orthorhombic ordered CsCaBr2.5Cl0.5 (Amm2, orthorhombic) was studied in r²SCAN, where its ΔEf equals -2.4 eV/atom.
Within HSE, KLi2As (Pmmn) is found to have a computed bandgap energy of 1.4 eV.
Within r²SCAN, cubic TiFeCoGa (F-43m, cubic) (in the unit cell of TiFeCoAl) is found to have an average nearest-neighbour interatomic distance of 2.495 Å and a mean distance between the gallium site and the 8 closest atoms of 2.495 Å.
RbAsCl3F (P1) (-1.5% biaxial strain in the (001) plane) was studied in HSE, where its computed Eg^dir equals 4.870 eV.
monoclinic BeZn4Se2Te3 (Cm, monoclinic) (at p = 3 GPa) was studied in PBEsol+U, where its computed Eg^dir equals 1.551 eV.
wurtzite MgSe was studied in HSE, where its computed Eg^dir equals 3.640 eV. Experimentally, MgSe (zinc blende, F-43m) has a band gap of 4.05 eV (300 K).
tetragonal ordered Ba0.5Ca0.5WO4 (I-4, tetragonal) was studied in AM05 (remark: doubtful), where its electron band mass equals 2.10 m_0.
rhombohedral Ba2GeAl (R3m, rhombohedral) was studied in HISS, where its average volume per atom equals 39 Å^3/atom.
rhombohedral CsAcSeTe (R3m, rhombohedral) was studied in BEEF-vdW, where its electron band mass equals 0.54 m_0.
cubic Zn3GeN (Pm-3m, cubic) was studied in GGA-PBEsol, where its average volume per atom equals 14 Å^3/atom.
orthorhombic tridymite (SiO2) (C2221, orthorhombic) (-1% (100) biaxial strain) was studied in HSE, where its distance from silicon to the furthest atom in its first coordination sphere equals 1.611 Å and its perpendicular strain ε⊥ along the (100) normal equals -0.535 %.
Within HSE, hexagonal MoNiGe (P-6m2, hexagonal) is found to have a single-crystal elastic constant C13 of 140.5 GPa, a single-crystal elastic constant C33 of 382.1 GPa, a single-crystal elastic constant C44 of 100.0 GPa, a Poisson's ratio νH in the Hill approximation of 0.348, a longitudinal sound velocity vl (polycrystalline) of 5.923 km s⁻¹ and a S-wave velocity of the polycrystalline material of 2.861 km s⁻¹.
Within HSE, In3Al2P4Sb (R3m) is found to have a computed Eg^dir of 0.287 eV.
rhombohedral Y2Rh3Ge (R-3m, rhombohedral) was studied in HSE12, where its average volume per atom equals 17 Å^3/atom.
orthorhombic Ag2AsS3 (Imm2, orthorhombic) (-1.5% (100) biaxial strain) was studied in optB88-vdW (remark: doubtful: the average over energy may be far from the value at the Fermi level itself, and can even change the other way), where its N(E) within ~0.2 eV of EF equals 0.619 states/eV per atom.
Within rVV10, rhombohedral ZnAl2S4 (R-3m, rhombohedral) is found to have an average volume per atom of 21 Å^3/atom. Experiment gives ZnAl2S4 (Fd-3m) a volume of 17.88 Å³/atom (diffraction).